## WO3 [P-421m]
PET-MAD-S 1.6 (machine-learned potential) results
volume: 13.9 Å3/atom
lab value: WO3 (P21/c): volume = 13.24 Å³/atom (diffraction)

## ordered CGe0.5Si0.5 [C2/m], at 1.5 GPa
PBE+D3 results
volume: 11.2 Å3/atom

## rutile TiO2
PET-OMat-S (machine-learned potential) results
volume: 10.7 Å3/atom
lab value: volume = 10.38 Å³/atom (diffraction)

## GeSi4C [P3m1]
DFT-PBEsol results
volume: 17.0 Å3/atom